DFT results

Formula & Space group & System & Method & Result & lab value \\
\hline
orthorhombic PbLi4P2 & Cmmm, No. 65 & - & rev-vdW-DF2 & energy of formation -0.28 eV per atom & - \\
rhombohedral Ca2NiPdO6 & R3, No. 146 & - & r2SCAN & volume 11.9 Å³ per atom & - \\
orthorhombic MgBeZn2Se4 & Fmm2, No. 42 & - & PBEsol & volume 21.7 Å³ per atom & - \\
rhombohedral V3Ru4Zn & R-3m, No. 166 & - & PET-OMat-S (machine-learned potential) & lowest optical phonon at the zone centre (negative if imaginary) 127.0 cm⁻¹ & - \\
monoclinic BaAu2As2 & P21/m, No. 11 & - & r2SCAN & density of states within about 0.2 eV of the Fermi level 0.386 states/eV per atom & - \\
CsCl-type NpAs & Pm-3m & - & r2SCAN & energy of formation -1.03 eV per atom & - \\
Cs2ScAlC4O12 & P-1 & - & SevenNet-0 (machine-learned potential) & energy of formation -2.06 eV per atom & - \\
C2H6N4Se2 & P21/c & at 1.5 GPa & PET-MAD-S 1.6+D3(BJ) (machine-learned potential) & volume 10.3 Å³ per atom & - \\
tetragonal copper indium ditelluride (CuInTe2) & I-42d, No. 122 & - & optB88-vdW & volume 31.9 Å³ per atom & volume 29.33 Å³/atom (diffraction) \\
cubic RuPd3 & Pm-3m, No. 221 & - & LDA & Poisson's ratio (Hill average) 0.323; longitudinal speed of sound in a polycrystal 5.620 km/s; transverse speed of sound in a polycrystal 2.875 km/s; elastic Debye temperature 399.2 K & - \\
monoclinic Ca2Cd3Cu2 & C2/m, No. 12 & under biaxial strain of -1.6% in the (001) plane & PBEsol & calculated band gap 0.00 eV & - \\
monoclinic Rb8SeSTe2 & P2/m, No. 10 & - & PBEsol & energy of formation -1.00 eV per atom & - \\